Q: What does HSE06@PBE give for SnSiO4 (space group P-421m)?
A: The calculated Eg (direct) is 3.586 eV.

Q: What does HSE give for Li5NCl2(11-20) (space group R-3m) (5.4 Å slab)?
A: The calculated Eg (direct) is 2.417 eV.

Q: What does DFT-LDA give for chalcopyrite silver gallium disulfide(110) (space group I-42d) (8.0 Å slab)?
A: The calculated Eg (direct) is 1.611 eV.
When bulk AgGaS2 (chalcopyrite, I-42d) is measured, the band gap is 2.73 eV (300 K).

Task: estimate the HSE06@PBE result for CdBiS2Br (space group C2/m).
Answer: calculated Eg (direct) 2.565 eV

Q: What does HSE06@PBE give for BC2N (space group P2221)?
A: The calculated Eg (direct) is 3.392 eV.

Q: What does HSE06@PBE give for a sheet of Li3AlGa2S6 (space group C2) (2 layers)?
A: The calculated Eg (direct) is 3.406 eV.

Q: What does WC give for TiGeO4(010) (space group Cmmm) (12.9 Å slab)?
A: The calculated Eg (direct) is 1.295 eV.

Task: estimate the r2SCAN+rVV10 result for 2H-SiC (space group P63mc).
Answer: calculated Eg (direct) 4.401 eV
In experiments on SiC (cubic, F-43m), the smallest direct gap is 6.0 eV (300 K).

Q: What does r2SCAN+D3(BJ)-ATM give for a (010) film of Hg2ZnTe3 (about 13 Å thick ({110} on the underlying cubic axes), with Se for the outermost Te)?
A: The calculated Eg (direct) is 0.728 eV.

Q: What does GGA-PBE give for Sc2TaNbO8(001) (space group Immm) (10.3 Å slab)?
A: The calculated Eg (direct) is 2.130 eV.

Task: estimate the PBE0@PBE result for Ga2SeS (space group Pmn21).
Answer: calculated Eg (direct) 3.126 eV

Task: estimate the HSE result for MgZnSe2(10-10) (space group P63mc) (3.5 Å slab).
Answer: calculated Eg (direct) 3.597 eV

Q: What does GLLB-SC give for the (100) surface of Ga2PAs (space group C2/m) (6.6 Å film)?
A: The calculated Eg (direct) is 2.618 eV.
As measured, GaP0.5As0.5 (alloy, F-43m) has a smallest direct gap of 2.04 eV (polycrystal, 1e+17 carriers per cm³, 300 K, electroreflectance).

Task: estimate the HSE06@PBE result for Ga4AlP5 (space group I-4).
Answer: calculated Eg (direct) 2.733 eV

Q: What does HSE give for Ca4Sb2Se(11-20) (space group P-6m2) (12.4 Å slab)?
A: The calculated Eg (direct) is 1.432 eV.

Task: estimate the SCAN result for gallium(III) antimonide(110) (10.8 Å slab).
Answer: calculated Eg (direct) 0.802 eV
In the lab, bulk GaSb (zincblende, F-43m) shows a band gap of 0.81 eV (4 K).